Computed values

[r2SCAN+D3(BJ)] Nd-Au-Pb compound NdAuPb (space group P63/mmc) (remark: doubtful: it includes the strain energy of another functional's geometry): E − E(P63mc) = 58.87 meV/atom
[rSCAN] PbGeSTe (space group R3m): m_e* = 0.16 m_0
[PET-MAD-S 1.6 (machine-learned potential)] Ti2WMoSi4 (space group Pm), +2% biaxial strain in the (001) plane (remark: doubtful: it relaxed to a cell whose proportions differ from the given one's by over 8%): atomic volume = 14.6 Å3/atom
[PBE] indium gallium aluminum oxide In2GaAlO6 (space group Cm): shortest In–X distance (X in the first shell) = 2.015 angstrom, distance from indium to the furthest atom in its first coordination sphere = 2.335 angstrom
[PBE] wurtzite ZnSe (space group P63mc), +1.5% biaxial strain in the (0001) plane: strain-induced change in total energy = 4.187 meV/atom, mean biaxial stress (tension positive) = 1.639 GPa
[PBEsol] Nb-Mn-Co compound Nb2MnCo3 (space group P63/mmc): atomic volume = 12.4 Å3/atom
[PBEsol] Pb5SeTe4 (space group R-3m), uniaxial [11-20] strain of -1.5%: m_e* = 0.12 m_0
[PBE] cesium gold manganese chloride Cs2AuMnCl6 (space group P-3m1), 4 GPa: atomic volume = 25.2 Å3/atom
[PBEsol] lithium indium oxide LiInO2 (space group R-3m), uniaxial [0001] strain of +0.75%: lattice parameter a = 3.172 angstrom, lattice parameter c = 15.07 angstrom, ρ_calc = 5.832 g/cm3, mean nearest-neighbour (NN) spacing = 2.208 angstrom, shortest Li–X distance (X in the first shell) = 2.247 angstrom, distance from lithium to the furthest atom in its first coordination sphere = 2.247 angstrom
[rVV10] Heusler SnAg2Li: atomic volume = 18.8 Å3/atom [experimental value: volume = 17.90 Å³/atom (293 K, diffraction)]
[PBEsol] orthorhombic-I HfO2, +0.8% (001) biaxial strain: atomic volume = 11.4 Å3/atom [experimental value: unstrained HfO2 (Pbca): volume = 11.04 Å³/atom (diffraction)]
[PBEsol] Ir-Pt compound Ir3Pt (space group Pm-3m): bulk modulus B_0 = 361 GPa